GGA-PBEsol run on gallium aluminum phosphide GaAlP₂ [P3m1], +1% (0001) biaxial strain finished: atomic volume = 21 Å³/atom
GGA-PBE run on molybdenum phosphide MoP [P6̄m2] finished: in-plane ρλ product = 12.76 10⁻¹⁶ Ω m², c-axis resistivity–mean free path product = 9.113 10⁻¹⁶ Ω m²
PET-OMAD-S (machine-learned potential) run on aluminum nitride AlN (remark: without LO-TO splitting) finished: highest optical phonon frequency at Γ = 712 cm^-1; vs experiment: AlN (F-43m): highest zone-centre phonon = 646 cm⁻¹ (film, infrared spectroscopic ellipsometry)
MACE-MPA-0 (machine-learned potential) run on Nb-Rh-Co compound NbRhCo₂ [P4/mmm] finished: ΔHf = -0.3 eV atom⁻¹